At the MS2 level, InGaPAs in R3m (remark: doubtful: it includes the strain energy of another functional's geometry) shows a ΔE_f of -0.23 eV per atom.

At the rev-vdW-DF2 level, Ca2 Ga1 Sn1 in Amm2 shows an atomic volume of 28.8 Å³ per atom.

At the AM05 level, CdCuO2 in P4/mmm shows an electronic DOS in a window of about ±0.2 eV centered on the Fermi energy of 0.207 states/eV per atom and an average Fermi velocity of 5.769 10⁵ m/s.

According to WC, S2 Se1 Zn3 in Cm (-1.6% [100] uniaxial strain) has a theoretical energy gap of 1.64 eV.

In the lab, unstrained MnTe (NiAs type, P63/mmc) shows an ordered moment of 5 μB (for Mn). According to PBEsol, MnTe (manganese(II) telluride) in P63/mmc (sheared by +3.38% between the [0001] and [11-20] axes) has an average Fermi velocity of 3.392 10⁵ m/s, a largest local magnetic moment (spin contribution) of 3.743 μ_B, a total energy per atom referenced to zero strain of 2.551 meV/atom and a shear stress τ of 1.114 GPa.

At the PET-OMAD-S (machine-learned potential) level, ordered ZnS0.5Se0.5 in R3m shows an energy per atom referenced to the P3m1 structure of -1.38 meV/atom.

According to PBE, ordered Mg0.5Zn0.5F2 in I41/amd (at p = 2.5 GPa) (remark: doubtful) has a direction-averaged hole mass m_h (harmonic mean) of 2.442 m_0.

At the LDA level, Hf1 N2 V1 in P4/mmm (remark: doubtful) shows a magnetization M of 0.11 μB per atom.

According to r2SCAN+rVV10, ordered InSe0.5S0.5 in P-6m2 (under biaxial strain of +2% in the (0001) plane) has a CBM effective mass of 0.12 m_0.

At the r2SCAN level, Al1 Ga2 N4 Y1 in I-4 (-0.8% [001] uniaxial strain) shows a direction-averaged hole mass m_h (harmonic mean) of 1.711 m_0, a total energy per atom referenced to zero strain of 0.207 meV/atom and a uniaxial tensile stress (negative in compression) of -0.601 GPa.

As measured, CuTe (Pmmn) has a volume of 21.37 Å³/atom (diffraction). At the PBEsol level, CuTe (copper(II) telluride) in Fm-3m shows an atomic volume of 19.6 Å³ per atom.

According to PBEsol, Co3S4 (tricobalt tetrasulfide) in Fd-3m (under biaxial strain of +0.75% in the (001) plane) has an electronic DOS in a window of about ±0.4 eV centered on the Fermi energy of 0.602 states/eV per atom, a total energy per atom referenced to zero strain of 0.995 meV/atom and a mean biaxial stress (tension positive) of 1.648 GPa.